Calculated properties

Compound; Space group; Functional; Volume per atom [Å³ per atom]; experimental value
zinc-blende gallium phosphide; F-43m; B3LYP; 21.1; volume = 20.24 Å³/atom (diffraction)
LaAl; Cmcm; PET-OMATPES (a learned potential that was trained on r2SCAN), at its own relaxed structure and not DFT's; 26.5; -